Sn$_2$ZrS$_4$Te$_2$ [No. 164], at 2 GPa
functional: DFT-LDA
electronic density of states near the Fermi level (within about 0.2 eV): 0.374 states/eV per atom

AgNa4Cl5 [Immm]
functional: r²SCANh
theoretical lowest direct band-gap energy E$_{dir}$: 4.490 eV

PF$_3$ [No. 40]
functional: HSE06+D3
a-axis length: 8.017 Å
unit cell dimension b: 8.134 Å
unit cell dimension c: 4.471 Å
mass per unit volume: 2.004 g/cm^3
average nearest-neighbor distance: 1.576 Å
minimum first-shell coordination distance d$_{min}$ of P: 1.575 Å

TaW$_3$SSe$_7$ [No. 8]
functional: rev-vdW-DF2
electronic density of states near the Fermi level (within about 0.4 eV): 0.293 states/eV per atom

Cu$_2$SiS$_2$Te [No. 44]
functional: GW (G₀W₀@HSE06)
theoretical band gap: 1.5 eV

monoclinic InTaO$_4$
functional: HSEsol
theoretical band gap: 5.1 eV

CrPt$_4$AuP [No. 123], at the lattice parameters of CrPt$_4$CoP
functional: BEEF-vdW
electronic density of states near the Fermi level (within about 0.2 eV): 0.669 states/eV per atom
spin polarization around the Fermi energy: 65.66 %
largest atomic spin magnetic moment: 3.388 μ_B

Na$_3$P [No. 221]
functional: DFT (PBEsol)
compression modulus: 14 GPa
expt.: Na3P (hexagonal Na3As-type, P63/mmc): bulk modulus = 26.5 GPa (powder, 300 K, XRD pressure-volume data)

CdLi2SiTe4 [I-42m]
functional: AM05
theoretical lowest direct band-gap energy E$_{dir}$: 1.284 eV

Cu$_2$SnSeTe$_2$ [No. 36]
functional: SevenNet-0 (machine-learned potential)
wavenumber of the lowest-lying optical phonon at the Brillouin zone centre (negative if imaginary): 30.04 cm^-1

C18H12ClN3O3 [P-1], at 2 GPa
functional: HSE06+D3(BJ)
remark: doubtful: the cell isn't fully relaxed
theoretical lowest direct band-gap energy E$_{dir}$: 3.013 eV

Cu$_2$ZnCdGa$_2$S$_6$ [No. 1]
functional: GW (G₀W₀@PBE)
theoretical band gap: 1.0 eV

B1 TlCl, (110) in-plane biaxial strain of +2%, no out-of-plane cell relaxation
functional: HSE06 hybrid DFT
theoretical lowest direct band-gap energy E$_{dir}$: 3.459 eV
strain energy E$_s$: 2.892 meV per atom
mean in-plane stress (negative in compression): 0.731 GPa
expt.: unstrained TlCl (Pm-3m): smallest direct gap = 3.42 eV

Cs2WCl4I2 [I4/mmm]
functional: DFT (PBEsol)
atomic volume: 33 A^3/atom

HgBiAsSe [No. 160]
functional: r2SCAN meta-GGA
mass per unit volume: 7.096 g/cm^3
average nearest-neighbor distance: 2.702 Å
a-axis length: 4.253 Å
unit cell dimension c: 25.25 Å
mean distance between the bismuth site and the 4 closest atoms: 2.955 Å

Sc$_5$Sn$_4$ [No. 12]
functional: DFT (PBEsol)
Θ$_D$ (elastic): 311.1 K

hcp Al [No. 194], [0001], [11-20] shear strain component = +1.8%
functional: r2SCAN meta-GGA
average nearest-neighbor distance: 2.811 Å
minimum first-shell coordination distance d$_{min}$ of Al: 2.811 Å
longest Al bond length in the first coordination shell: 2.852 Å

Ca$_5$Bi$_2$O$_2$ [No. 123], (001) in-plane biaxial strain of +1.2%
functional: DFT (PBEsol)
50th-percentile optical transition energy: 3.465 eV
strain energy E$_s$: 2.439 meV per atom
mean in-plane stress (negative in compression): 1.499 GPa

C6H4BBrO2 [C2/c]
functional: r²SCAN+D3(BJ)
remark: doubtful
direction-averaged hole mass m$_h$ (harmonic mean): 2.723 mₑ

CsIO$_3$ [No. 160], (0001) in-plane biaxial strain of -2.4%
functional: DFT (PBEsol)
remark: doubtful: two programs disagree under PBEsol
direction-averaged hole mass m$_h$ (harmonic mean): 0.556 mₑ

KScHfTiO6 [F-43m]
functional: MACE-MPA-0 (machine-learned potential)
remark: without LO-TO splitting
highest Γ-point phonon frequency: 882 cm^-1

C$_4$N$_5$S$_3$ [No. 2], -1% uniaxial deformation along [010]
functional: HSE12
theoretical band gap: 0.0 eV

Y$_2$Ga$_2$Se [No. 166]
functional: PET-MAD-S 1.6 (machine-learned potential)
polycrystalline shear modulus in the Voigt-Reuss-Hill approximation: 47.49 GPa
Young's modulus E in the Hill approximation: 116.8 GPa
elastic modulus C$_{11}$: 151.1 GPa
elastic modulus C$_{12}$: 40.64 GPa
elastic modulus C$_{13}$: 39.90 GPa
elastic modulus C$_{33}$: 112.3 GPa

Au$_4$Cu$_4$Ge [No. 139]
functional: HSE12s
atomic volume: 15 A^3/atom